Calculated properties

We ran optB88-vdW on BaMn2Bi2 (I4/mmm, No. 139) and found that its total magnetic moment per atom is 0.0 μB per atom.

We ran hybrid DFT (HSE06) on MgMnO2 (P4/mmm, No. 123) (remark: not the ground state) and found that its total magnetic moment per atom is 1.2 μB per atom.

When VPt2Al (Fm-3m, No. 225) is calculated with hybrid DFT (HSE06), the total magnetic moment per atom is 0.6 μB per atom.

When NiAu (P4/nmm, No. 129) is calculated with OFR2, the total magnetic moment per atom is 0.3 μB per atom.

When Mn2FeSn (alloy, P63/mmc) is measured, the saturation moment per atom is 1.045 μB (5 K, neutron powder diffraction). We ran DFT (r2SCAN) on Mn2FeSn (F-43m, No. 216) and found that its total magnetic moment per atom is 2.3 μB per atom.

When CuCrSe2 (copper chromium diselenide) (R3m, No. 160) (at 5 GPa) is calculated with v2-sregTM, the total magnetic moment per atom is 0.7 μB per atom.

We ran DFT (r2SCAN) on WMo2Co2 (I4mm, No. 107) and found that its total magnetic moment per atom is 0.4 μB per atom.

When Ag3CeBi2 (P-3m1) is calculated with HISS, the total magnetic moment per atom is 0.2 μB per atom.

When TaFeRh2 (P4/mmm) (on the lattice of TaRuRh2) is calculated with DFT (r2SCAN), the total magnetic moment per atom is 0.6 μB per atom.

Experiment gives unstrained MnGe (B20, P213) a saturation moment per atom of 0.95 μB (in a saturating field, 5 K, approximate; field-induced technical saturation above about 13 T, helimagnet, magnetization curves). When MnGe (manganese monogermanide) (P6/mmm, No. 191) (on the lattice of MnSn) is calculated with optB88-vdW+SOC, the total magnetic moment per atom is 1.2 μB per atom.

We ran DFT (LDA) on Co4Al3Ge (P4/mmm, No. 123) (-3% biaxial strain in the (001) plane, other dimensions held) and found that its total magnetic moment per atom is 0.1 μB per atom.

As measured, unstrained FeSi (phase not stated) has a saturation moment per atom of 0.1 μB (5 K, disordered alloy, per Fe atom, magnetisation measurements). When FeSi (iron monosilicide) (P6/mmm, No. 191) (on the lattice of FeGe) is calculated with DFT-PBEsol, the total magnetic moment per atom is 0.6 μB per atom.

When PdNi2Ga (P4/mmm, No. 123) (+1.6% biaxial strain in the (110) plane, other dimensions held) is calculated with DFT-PBEsol, the total magnetic moment per atom is 0.2 μB per atom.

When L10 MnPd (-2.25% uniaxial strain along [110], other dimensions held) is calculated with DFT-PBEsol, the total magnetic moment per atom is 0.0 μB per atom.

When HfNb2V3N6 (P312, No. 149) is calculated with WC (remark: doubtful), the total magnetic moment per atom is 0.0 μB per atom.

We ran DFT-PBEsol on Ir2CoCuAl4 (C222, No. 21) and found that its total magnetic moment per atom is 0.1 μB per atom.